We ran SCAN on a Sb substitutional on P in low-temperature monoclinic BiPO₄ (1 in 4) and found that its calculated largest spacing between adjacent energy levels near the Fermi level is 3.363 eV and its calculated occupied-unoccupied gap is 3.363 eV. Experiment gives undoped BiPO4 (P21/c) a band gap of 3.92 eV (powder, diffuse reflectance).
We ran LDA on a neutral vacancy on the Ga sublattice (site 4 of 6) in Ga₃PAs₂ in P3m1 (36-atom cell) and found that its calculated largest spacing between adjacent energy levels near the Fermi level is 0.296 eV and its calculated occupied-unoccupied gap is 0.000 eV.
When a neutral In-on-Al antisite in CaInAlS₄ in Cmcm (28-atom cell) is calculated with HSE06, the calculated largest spacing between adjacent energy levels near the Fermi level is 2.554 eV and the calculated occupied-unoccupied gap is 2.554 eV.
When P substituting for O in a sheet of HPbOI (16.7% P) is calculated with HSEsol (remark: doubtful), the calculated largest spacing between adjacent energy levels near the Fermi level is 1.636 eV, the net spin magnetisation per cell is 0.500 Bohr magnetons and the largest local magnetic moment (spin contribution) is 0.055 Bohr magnetons.
We ran HSE06 on a Br substitutional on Cl in SnClI in Pnma (1 in 8) and found that its calculated largest spacing between adjacent energy levels near the Fermi level is 3.085 eV and its calculated occupied-unoccupied gap is 3.085 eV.
When an O substitutional on F (next to 1 Mn and 1 Ti) in Ti₂MnF₉ in P3̄m1 (1 in 27) is calculated with HSE06, the calculated largest spacing between adjacent energy levels near the Fermi level is 1.622 eV, the calculated occupied-unoccupied gap is 0.457 eV, the net spin magnetisation per cell is 17 Bohr magnetons and the largest local magnetic moment (spin contribution) is 4.419 Bohr magnetons.
We ran sX-LDA on a Pd substitutional on Cu in delafossite CuInO₂ in R3̄m (1 in 7) and found that its calculated largest spacing between adjacent energy levels near the Fermi level is 1.267 eV, its calculated occupied-unoccupied gap is 1.267 eV, its net spin magnetisation per cell is 1 Bohr magnetons and its largest local magnetic moment (spin contribution) is 0.807 Bohr magnetons.
We ran r2SCAN+D3(BJ) on an As substitutional on Sn in stannite Cu₂CdSnS₄ in I4̄2m (1 in 4) and found that its calculated largest spacing between adjacent energy levels near the Fermi level is 0.255 eV and its calculated occupied-unoccupied gap is 0.000 eV. Measurements on undoped Cu2CdSnS4 (tetragonal, I-42m) find a band gap of 1.39 eV.
When Cd6Zn2Se5Te3 in P3m1 is calculated with r²SCAN, the calculated largest spacing between adjacent energy levels near the Fermi level is 0.493 eV and the calculated occupied-unoccupied gap is 0.493 eV.
We ran DD-RSH-CAM on FrLiHgS₂ in I4̄m2 and found that its calculated largest spacing between adjacent energy levels near the Fermi level is 2.494 eV and its calculated occupied-unoccupied gap is 2.494 eV.
We ran B1WC on a neutral vacancy on the Li sublattice in LiCNS in Pnma (32-atom cell) and found that its calculated largest spacing between adjacent energy levels near the Fermi level is 3.941 eV and its calculated occupied-unoccupied gap is 0.000 eV.
When an As substitutional on B in BN in F4̄3m (1 in 27) is calculated with GFN1-xTB (tight binding) (remark: doubtful), the calculated largest spacing between adjacent energy levels near the Fermi level is 3.574 eV. In experiments on undoped BN (cubic, F-43m), the band gap is 6.0 eV.